Computed values

Crystal  Symmetry  System  observed  Method  Result
tetragonal Ba2YTaO6  -  -  -  DFT-HSE06  lattice constant a 5.952 Å; lattice constant c 8.466 Å; density 7.091 g/cm³; mean distance to the nearest neighbour 2.185 Å
Pt7Ni2  P-31m  -  -  DFT-r2SCAN  lattice constant a 4.766 Å; lattice constant c 6.660 Å; density 18.80 g/cm³; mean distance to the nearest neighbour 2.663 Å; shortest distance from Ni to its first shell of neighbours 2.660 Å; longest distance from Ni to its first shell of neighbours 2.751 Å
Cu3AsSe4  P-43m  at a pressure of 1 GPa  Cu3AsSe4 (I-42m) at ambient pressure: density 5.61 g/cm³  DFT-r2SCAN  lattice constant a 5.531 Å; density 5.708 g/cm³; mean distance to the nearest neighbour 2.383 Å; shortest distance from Se to its first shell of neighbours 2.370 Å; longest distance from Se to its first shell of neighbours 2.472 Å; change in volume -1.423 %
MgIn2SnAs4  I-42m  at a pressure of 2 GPa  -  DFT-HSE06  lattice constant a 6.034 Å; lattice constant c 11.93 Å; density 5.140 g/cm³; mean distance to the nearest neighbour 2.594 Å; shortest distance from Sn to its first shell of neighbours 2.592 Å; longest distance from Sn to its first shell of neighbours 2.592 Å
SrHfO3  Cmcm  -  SrHfO3 (perovskite): density 7.74 g/cm³ (from unit-cell volume)  DFT-r2SCAN  lattice constant a 8.130 Å; lattice constant b 8.225 Å; lattice constant c 8.183 Å; density 7.626 g/cm³; mean distance to the nearest neighbour 2.183 Å; shortest distance from Sr to its first shell of neighbours 2.518 Å
NaBiSeTe  R3m  -  -  DFT-r2SCAN  lattice constant a 4.337 Å; lattice constant c 21.97 Å; density 6.104 g/cm³; mean distance to the nearest neighbour 3.033 Å
MgScIrCu  F-43m  -  -  DFT-r2SCAN  lattice constant a 6.328 Å; density 8.519 g/cm³; mean distance to the nearest neighbour 2.740 Å
CuInTe2  I-42d  -1% (110) biaxial strain  unstrained CuInTe2 (chalcopyrite, I-42d): a = 6.205, c = 12.363 Å, density 6 g/cm³  DFT-HSE06  lattice constant a 6.243 Å; lattice constant c 12.40 Å; density 5.958 g/cm³; mean distance to the nearest neighbour 2.646 Å; shortest distance from Cu to its first shell of neighbours 2.595 Å; longest distance from Cu to its first shell of neighbours 2.603 Å
Ga2SSe2  Imm2  +2% (001) biaxial strain  -  DFT-r2SCAN  lattice constant a 3.911 Å; lattice constant b 11.62 Å; lattice constant c 5.455 Å; density 4.413 g/cm³; mean distance to the nearest neighbour 2.311 Å; shortest distance from S to its first shell of neighbours 2.220 Å
HfSn4S10  C2/m  -  -  r²SCAN+rVV10  lattice constant a 22.37 Å; lattice constant b 3.653 Å; lattice constant c 8.755 Å; density 4.679 g/cm³; mean distance to the nearest neighbour 2.561 Å; β of the conventional cell 104.9 °
LiHg2BSe4  I-4  -  -  DFT-r2SCAN  lattice constant a 5.730 Å; lattice constant c 11.25 Å; density 6.609 g/cm³; mean distance to the nearest neighbour 2.282 Å; shortest distance from Li to its first shell of neighbours 2.493 Å; longest distance from Li to its first shell of neighbours 2.493 Å
PtPdSi4  P4/mmm  at a pressure of 5 GPa  -  DFT-r2SCAN  lattice constant a 4.030 Å; lattice constant c 5.727 Å; density 7.388 g/cm³; mean distance to the nearest neighbour 2.468 Å; shortest distance from Si to its first shell of neighbours 2.466 Å; longest distance from Si to its first shell of neighbours 2.884 Å
ZnGaAsS  R3m  -  -  DFT-r2SCAN  lattice constant a 3.922 Å; lattice constant c 19.16 Å; density 4.726 g/cm³; mean distance to the nearest neighbour 2.376 Å; mean distance from As to its 4 nearest neighbours 2.412 Å
stannite-type Cu2HgSnTe4  -  -  a = 6.194 Å (tetragonal), density 6.81 g/cm³ (tetragonal, calculated from X-ray cell)  DFT-r2SCAN  lattice constant a 6.259 Å; lattice constant c 12.37 Å; density 6.560 g/cm³; mean distance to the nearest neighbour 2.644 Å
WAl  P4/nmm  -  -  DFT-r2SCAN  lattice constant a 3.246 Å; lattice constant c 5.827 Å; density 11.41 g/cm³; mean distance to the nearest neighbour 2.692 Å
BeHgS2  P-4m2  -  -  DFT-r2SCAN  lattice constant a 3.711 Å; lattice constant c 5.680 Å; density 5.810 g/cm³; mean distance to the nearest neighbour 2.254 Å; shortest distance from Hg to its first shell of neighbours 2.544 Å; longest distance from Hg to its first shell of neighbours 2.544 Å
Ga4P2AsSb  Pmm2  -  -  DFT-HSE06  lattice constant a 4.018 Å; lattice constant b 8.044 Å; lattice constant c 5.685 Å; density 4.858 g/cm³; mean distance to the nearest neighbour 2.432 Å; mean distance from Ga to its 4 nearest neighbours 2.464 Å
GeSn2  P3m1  +3% uniaxial strain along [0001]  -  DFT-r2SCAN  lattice constant a 4.419 Å; lattice constant c 22.50 Å; density 5.413 g/cm³; mean distance to the nearest neighbour 2.706 Å; shortest distance from Sn to its first shell of neighbours 2.691 Å; longest distance from Sn to its first shell of neighbours 2.889 Å
Na2InGaH4  Amm2  -  -  DFT-r2SCAN  lattice constant a 4.578 Å; lattice constant b 4.977 Å; lattice constant c 11.33 Å; density 3.017 g/cm³; mean distance to the nearest neighbour 1.893 Å; shortest distance from Na to its first shell of neighbours 2.402 Å
NbPdZn2  P4/mmm  -  -  DFT-r2SCAN  lattice constant a 2.925 Å; lattice constant c 6.975 Å; density 9.183 g/cm³; mean distance to the nearest neighbour 2.662 Å
Ba3Mn2O8  R-3m  -  a = 5.711, c = 21.444 Å (295 K, diffraction), density 5.25 g/cm³  DFT-HSE06  lattice constant a 5.731 Å; lattice constant c 21.38 Å; density 5.324 g/cm³; mean distance to the nearest neighbour 1.901 Å; mean distance from Ba to its 6 nearest neighbours 2.811 Å
BaPAs  P21/m  -  -  DFT-PBEsol  lattice constant a 4.972 Å; lattice constant b 3.843 Å; lattice constant c 8.254 Å; density 5.172 g/cm³; mean distance to the nearest neighbour 2.641 Å; mean distance from Ba to its 12 nearest neighbours 3.446 Å
Cu2InAlO4  C2/m  -  -  DFT-r2SCAN  lattice constant a 11.55 Å; lattice constant b 3.053 Å; lattice constant c 5.419 Å; density 5.845 g/cm³; mean distance to the nearest neighbour 1.893 Å; β of the conventional cell 98.17 °
LiNbO3-type MgTiO3  -  uniaxially strained by +2% along [11-20]  MgTiO3 (LiNbO3-type, R3c): a = 5.077, c = 13.716 Å (quenched from 21 GPa and 1600 °C, measured at ambient pressure, powder X-ray diffraction); unstrained MgTiO3 (R-3): density 3.85 g/cm³  DFT-r2SCAN  lattice constant a 5.071 Å; lattice constant c 13.68 Å; density 3.881 g/cm³; mean distance to the nearest neighbour 1.890 Å; shortest distance from Mg to its first shell of neighbours 2.047 Å; longest distance from Mg to its first shell of neighbours 2.166 Å
InGaSe2  P3m1  -  -  HSE06+D3  lattice constant a 3.885 Å; lattice constant c 16.78 Å; density 5.185 g/cm³; mean distance to the nearest neighbour 2.553 Å; shortest distance from In to its first shell of neighbours 2.607 Å; longest distance from In to its first shell of neighbours 2.623 Å
BaTaRuAs2  I-4m2  -  -  DFT-r2SCAN  lattice constant a 3.974 Å; lattice constant c 14.18 Å; density 8.444 g/cm³; mean distance to the nearest neighbour 2.735 Å
Sr2Ir2AlSi  P4mm  -3% biaxial strain in the (001) plane  -  DFT-r2SCAN  lattice constant a 4.128 Å; lattice constant c 8.491 Å; density 7.055 g/cm³; mean distance to the nearest neighbour 2.665 Å; shortest distance from Ir to its first shell of neighbours 2.358 Å; longest distance from Ir to its first shell of neighbours 2.445 Å
Ni2SiO4  Fd-3m  +1.5% (111) biaxial strain  unstrained Ni2SiO4 (spinel, Fd-3m): density 5.351 g/cm³ (single crystal, 298 K); unstrained Ni2SiO4 (Fd-3m): a = 8.045 Å (293 K, diffraction)  DFT-HSE06  lattice constant a 8.096 Å; density 5.247 g/cm³; mean distance to the nearest neighbour 1.777 Å; shortest distance from Si to its first shell of neighbours 1.659 Å; longest distance from Si to its first shell of neighbours 1.662 Å; strain normal to the (111) plane -1.202 %
Zn2SnSiN4  I-4  +1% biaxial strain in the (001) plane  -  DFT-r2SCAN  lattice constant a 4.635 Å; lattice constant c 8.832 Å; density 5.839 g/cm³; mean distance to the nearest neighbour 1.871 Å; shortest distance from Si to its first shell of neighbours 1.759 Å; longest distance from Si to its first shell of neighbours 1.759 Å
HgCd2SSe2  Cm  -  -  DFT-r2SCAN  lattice constant a 7.426 Å; lattice constant b 4.291 Å; lattice constant c 10.50 Å; density 6.109 g/cm³; mean distance to the nearest neighbour 2.606 Å; mean distance from S to its 4 nearest neighbours 2.578 Å
3R-WS2  R3m  uniaxially strained by +2.4% along [1-100]  unstrained WS2 (3R, R3m): a = 3.162, c = 18.5 Å, density 7.73 g/cm³  rev-vdW-DF2  lattice constant a 3.227 Å; lattice constant c 18.43 Å; density 7.539 g/cm³; mean distance to the nearest neighbour 2.417 Å; shortest distance from S to its first shell of neighbours 2.417 Å; longest distance from S to its first shell of neighbours 2.437 Å
Li3N  Pm-3m  -  Li3N (P6/mmm): density 1.3 g/cm³  DFT-r2SCAN  lattice constant a 3.865 Å; density 1.001 g/cm³; mean distance to the nearest neighbour 1.933 Å; shortest distance from N to its first shell of neighbours 1.933 Å; longest distance from N to its first shell of neighbours 1.933 Å